DFT results

Within PBEsol, YZr2Ni9 (R-3m) is found to have a cell volume per atom of 13.2 Å3/atom.

Within r2SCAN, YLu3S4Te2 (C2) is found to have a cell volume per atom of 28.8 Å3/atom.

MgCdCu3Ga (P6_3mc) was studied in PBEsol, where its cell volume per atom equals 14.4 Å3/atom.

Within MACE-MPA-0 (machine-learned potential), Mo3Si4 (I4/mmm) is found to have a cell volume per atom of 13.8 Å3/atom.

Within EAM (force field), Ta3W4Mo2 (P-3m1) is found to have a cell volume per atom of 16.4 Å3/atom.

Co2Pd3 (R-3m) was studied in PBEsol, where its cell volume per atom equals 13.1 Å3/atom.

Ag3In2GaSe6 (C2/m) was studied in PET-OMAD-S (machine-learned potential), where its cell volume per atom equals 21.0 Å3/atom.

Within PBEsol, Mn4FePtNi4 (P4mm) is found to have a cell volume per atom of 12.1 Å3/atom.

ScTe (Fm-3m) was studied in rMS-RPBEl, where its cell volume per atom equals 25.7 Å3/atom. In the lab, ScTe (P63/mmc) shows a volume of 24.71 Å³/atom (293 K, diffraction).

Within PET-MAD-S 1.6 (machine-learned potential), Mg2C3 (Pnnm) is found to have a cell volume per atom of 12.6 Å3/atom.

LaYCu2Si2 (P-3m1) was studied in r2SCAN, where its cell volume per atom equals 20.0 Å3/atom.

Pd2AuBi4 (R-3m) was studied in MACE-MPA-0 (machine-learned potential), where its cell volume per atom equals 25.8 Å3/atom.

Within MEAM (force field), V5Pd7 (C2/m) is found to have a cell volume per atom of 14.4 Å3/atom.

Fe5B2Ge (I4/mcm) was studied in r2SCAN, where its cell volume per atom equals 10.3 Å3/atom.

Within PET-MAD-S 1.6 (machine-learned potential), Mg2CdHgSeTe3 (Pm) is found to have a cell volume per atom of 32.8 Å3/atom.

Nb3VS10 (Pm) was studied in rVV10, where its cell volume per atom equals 27.4 Å3/atom.

Within PBEsol, In3PAs2 (Imm2) is found to have a cell volume per atom of 27.3 Å3/atom.

Within HSE06, BaSrSi (Pnma) is found to have a cell volume per atom of 36.2 Å3/atom.

RuRh4Al5 (P4/mmm) was studied in PET-MAD-S 1.6 (machine-learned potential), where its cell volume per atom equals 13.3 Å3/atom.

Within HSE06, MgY2MnB (P4/mmm) is found to have a cell volume per atom of 22.6 Å3/atom.

SrAg2S2 (P-3m1) was studied in r2SCAN, where its cell volume per atom equals 22.3 Å3/atom.

ZrPtPd4 (F-43m) was studied in LDA, where its cell volume per atom equals 15.5 Å3/atom.

Within PBEsol, Ti3Rh2Pd (P4/mmm) is found to have a cell volume per atom of 14.7 Å3/atom.

Within HSE06, Ta2V2Si4AsP3 (I4mm) is found to have a cell volume per atom of 14.2 Å3/atom.